Experiment gives BiCuP2Se6 (P-31c) a band gap of 1.2 eV (powder, 295 K, diffuse reflectance). Within HSE06+D3, BiCuP₂Se₆ (space group C2/c) is found to have a calculated least direct gap of 1.83 eV and a density of 5.74 g/cm³.